Computed values

The (100) surface of Pt2GeSi in Pmn21 (5.4 Å film) was studied in DFT-LDA, where its work function φ equals 5.1 eV. The (110) surface of B2 ScRu in Pm-3m (11.2 Å film) was studied in DFT (PBE), where its work function φ equals 4.0 eV. Within DFT (PBEsol), the (11-20) surface of TaNb3C4 in R-3m (6.3 Å film) is found to have a work function φ of 4.1 eV. An atomically thin sheet of In2SbCl in P-6m2 (number of layers: 2) was studied in DFT-LDA, where its work function φ equals 4.5 eV. Within DFT (PBEsol), the ZrWC2 (11-20) surface in P-6m2 (6.1 Å thick layer) is found to have a work function φ of 3.5 eV. the WRuP2 (010) surface in Pmn2_1 (11.6 Å thick layer) was studied in DFT (PBEsol), where its work function φ equals 4.9 eV. Within DFT-LDA, the (110) surface of WMoGe2Si2 in P4mm (9.3 Å film) is found to have a work function φ of 4.6 eV. Within DFT (PBEsol), the Mn3Ge (0001) surface in P6_3/mmc (4.1 Å thick layer) is found to have a work function φ of 4.8 eV. A (001) surface slab of SnBi (with a thickness of about 10 Å) was studied in PBE+D3(BJ), where its work function φ equals 4.0 eV. Within DFT (PBEsol), a (001) film of ScSb (about 12 Å thick, with Y for the outermost Sc) is found to have a work function φ of 4.0 eV. Within DFT (PBEsol), the ordered NbAs0.5P0.5 (010) surface in Imm2 (6.8 Å thick layer) is found to have a work function φ of 4.7 eV. Within DFT (PBEsol), the MnP-type nickel monosilicide (001) surface in Pnma (5.5 Å thick layer) is found to have a work function φ of 4.3 eV. Experimentally, NiSi (Pnma) has a work function of 4.84 eV (approximate value). Within r2SCAN meta-GGA, the (110) surface of TiNbCu4 in Amm2 (3.8 Å film) is found to have a work function φ of 3.8 eV. Within DFT (PBEsol), the rock-salt indium mononitride (110) surface (16.5 Å thick layer) is found to have a work function φ of 4.5 eV. Within r2SCAN meta-GGA, a (110) surface slab of CuSn4 (thickness of about 8 Å, with substitution of the outermost Sn by Au) is found to have a work function φ of 4.2 eV. Within DFT (PBEsol), a (110) surface slab of HfCd (approximately 9 Å thick, {100} in cubic notation, with gallium replacing the outermost cadmium) is found to have a work function φ of 3.9 eV. Within revPBE, the t-tellurium (10-11) surface (8.5 Å thick layer) is found to have a work function φ of 4.5 eV. When Te (P3121) is measured, the work function is 4.95 eV. the Nb2CP (11-20) surface in P6_3/mmc (8.2 Å thick layer) was studied in rev-vdW-DF2, where its work function φ equals 4.4 eV. A (111) surface slab of NiAg3 (thickness of about 9 Å, with substitution of the outermost Ag by Cd) was studied in DFT (PBEsol), where its work function φ equals 4.5 eV. the alpha-silver gallate (10-10) surface in R-3m (5.2 Å thick layer) was studied in r2SCAN meta-GGA (remark: doubtful), where its work function φ equals 5.4 eV. the rock-salt hafnium(IV) carbide (110) surface (9.7 Å thick layer) was studied in DFT-LDA, where its work function φ equals 3.8 eV. In the lab, HfC (Fm-3m) shows a work function of 3.47 eV (298 K). the Pt3NiSi4 (010) surface in P2_1/m (8.8 Å thick layer) was studied in DFT (PBEsol), where its work function φ equals 5.0 eV. Within DFT (PBE), the IrPtAu2 (11-20) surface in P-6m2 (6.9 Å thick layer) is found to have a work function φ of 5.1 eV. Within DFT (PBE), the rhombohedral elemental antimony (10-11) surface in R-3m (14.4 Å thick layer) is found to have a work function φ of 4.5 eV. When Sb (R-3m) is measured, the work function is 4.7 eV. The (110) surface of NiCuAl in I4mm (10.3 Å film) was studied in r2SCAN meta-GGA, where its work function φ equals 4.9 eV. Within DFT-LDA, the ordered Hf0.5Ti0.5GeSi (110) surface in F222 (4.4 Å thick layer) is found to have a work function φ of 4.7 eV. Within DFT-LDA, an atomically thin sheet of ordered Zr0.5Ti0.5Br in P3m1 (number of layers: 3) is found to have a work function φ of 4.3 eV. A neutral missing S atom (V_{S}) in a sheet of TiSSe (supercell size: 36 atoms) was studied in DFT (PBE) (remark: doubtful), where its work function φ equals 5.2 eV. Within DFT (PBE), the SrAg2Si2 (100) surface in I4/mmm (6.6 Å thick layer) is found to have a work function φ of 3.8 eV. the rock-salt tantalum(IV) carbide (110) surface in Fm-3m (6.3 Å thick layer) was studied in optB88-vdW, where its work function φ equals 4.5 eV. In the lab, TaC (Fm-3m) shows a work function of 3.93 eV (298 K). Within DFT (PBEsol), the Ge2SiC (11-20) surface in P3m1 (3.5 Å thick layer) is found to have a work function φ of 4.5 eV. A (001) surface slab of TiNiSi2 (slab thickness of about 10 Å, surface indexed in the ordered cell) was studied in DFT (PBEsol), where its work function φ equals 3.6 eV.